Calculations on strontium yttrium niobate (Sr$_{2}$YNbO$_{6}$) in P2$_{1}$/c with DFT-HSE06 yield a calculated E$_{g}$ (direct) of 4.92 eV. When it is measured, the band gap is 3.9 eV (powder, diffuse reflectance).
With r2SCAN+rVV10, we obtain for LuInS$_{2}$ (lutetium indium sulfide) in R$\bar{3}$m (remark: without LO-TO splitting) a highest Γ-point phonon frequency of 283 cm^-1.
With DFT-r2SCAN, we obtain for barium gold indium nitride (Ba6AuInN2) in Amm2 a total magnetic moment per atom of 0.00 μB per atom.
With evGW0, we obtain for ScGe$_{2}$Cl$_{6}$F in P$\bar{6}$m2 a calculated electronic band gap of 3.36 eV.